Cu3NbSSe3 (space group R3m, rhombohedral) was studied in PBE+D3(BJ)-ATM, where its calculated band gap equals 1.36 eV.
CdSSeZn (space group Cm, monoclinic) ((010) plane strained biaxially by -3%) was studied in PET-MAD-S 1.6+D3(BJ) (machine-learned potential), where its volume equals 22.9 Å³ per atom.
Within DFT (PBE), BaSrCaMgSi2O8 (space group P3m1) (+3% uniaxial strain along [0001]) is found to have a mean transverse strain of -0.562 %.
GaIn3Se4 (space group P3m1, trigonal) (uniaxial strain ε = -2% along [11-20]) was studied in DFT-LDA, where its mean electron effective mass equals 0.06 electron masses.
Within DFT (PBE), Hf5C2N3 (space group C2/m) (-3% biaxial strain in the (001) plane) is found to have a lattice constant a of 10.43 Å, a lattice constant b of 3.145 Å, a lattice constant c of 8.016 Å, a density of 13.84 g/cm³, a mean distance to the nearest neighbour of 2.231 Å and a shortest distance from C to its first shell of neighbours of 2.224 Å.
Hg3S2Te (space group P3m1, trigonal) (cell parameters taken from Cd3S2Te) was studied in DFT (PBEsol), where its elastic constant C44 equals 9.47 GPa, its Poisson's ratio (Hill average) equals 0.402, its longitudinal speed of sound in a polycrystal equals 3.051 km/s, its transverse speed of sound in a polycrystal equals 1.237 km/s and its elastic Debye temperature equals 137.8 K.
Within r2SCAN meta-GGA, Co8Mo2NbTa (space group P3m1, trigonal) (uniaxial strain ∥ [1-100]: +2%, transverse dimensions constant) (remark: doubtful) is found to have an energy relative to the unstrained cell of 4.892 meV/atom and a uniaxial stress, positive in tension of 5.992 GPa.
Within DFT-LDA, HfO6Sr2Zr (space group I4/m, tetragonal) is found to have a lowest optical phonon at the zone centre (negative if imaginary) of -83.77 cm⁻¹.
Within DFT (PBE), Co2InSc6 (space group Immm, orthorhombic) is found to have a net magnetic moment of 0.00 μB per atom.
Al2GaIn3N6 (space group Cm, monoclinic) was studied in PET-OMAD-S (machine-learned potential), where its volume equals 13.0 Å³ per atom.
Within DFT (PBEsol), NbWO4 (space group Cmmm) is found to have a volume of 11.3 Å³ per atom.
InGaAsSb (space group R3m) (-2% uniaxial strain along [0001]) was studied in DFT (PBEsol), where its volume equals 28.3 Å³ per atom.
Within HSE06@PBE, MgTe8Zn7 (space group Pm, monoclinic) is found to have a calculated smallest direct gap of 2.216 eV.
Within r2SCAN meta-GGA, Be2ZnBr6 (space group C222) is found to have a volume of 34.1 Å³ per atom.
Ta2W (space group Fmmm) (+0.75% uniaxial strain along [100]) was studied in DFT (PBEsol), where its density of states within about 0.2 eV of the Fermi level equals 0.912 states/eV per atom, its mean Fermi velocity equals 5.680 10⁵ m/s, its energy relative to the unstrained cell equals 0.657 meV/atom and its uniaxial stress, positive in tension equals 1.671 GPa.
Within EAM (force field), Ni2Al5 (space group P63/mmc) (remark: doubtful: it relaxed to a cell whose proportions differ from the given one's by over 8%) is found to have a volume of 15.8 Å³ per atom.
Within DFT (PBE), cubic NNb is found to have a density of states within about 0.2 eV of the Fermi level of 0.493 states/eV per atom.
double perovskite Ba2O6ScTa (space group Fm-3m, cubic) (P4/mmm-ordered, unlike-pair fraction 100%) was studied in SevenNet-0 (machine-learned potential), where its energy relative to the Pmm2 order equals -54.43 meV/atom.
Within SCAN, Hf2SSe2Te (space group P3m1, trigonal) is found to have a density of states within about 0.2 eV of the Fermi level of 0.172 states/eV per atom.
Within rev-vdW-DF2, Mo3ReS8 (space group P-6m2) (-3.6% biaxial strain in the (0001) plane) is found to have a density of states within about 0.4 eV of the Fermi level of 0.213 states/eV per atom.
Within DFT (PBEsol), MgZn2O3 (space group Cc) (-3% uniaxial strain along [001]) is found to have a calculated smallest direct gap of 1.505 eV. In experiments on MgZn2O3 (alloy, P63mc), the band gap is 3.99 eV (film, optical transmission).
Within DFT (PBEsol), α-O3W (space group P4/ncc, tetragonal) (pressurized to 8 GPa) is found to have a volume of 12.5 Å³ per atom. When O3W (P4/ncc) at ambient pressure is measured, the volume is 13.74 Å³/atom (diffraction).
Within MACE-MPA-0 (machine-learned potential), TaNbO5 (space group Pmm2) (remark: doubtful) is found to have a formation energy of -2.85 eV per atom.
Within DFT (PBEsol), KLaTiO4 (space group P4/nmm) (at 7.5 GPa) is found to have a calculated band gap of 2.50 eV. Measurements on KLaTiO4 (P4/nmm) at ambient pressure find a band gap of 4.09 eV (powder).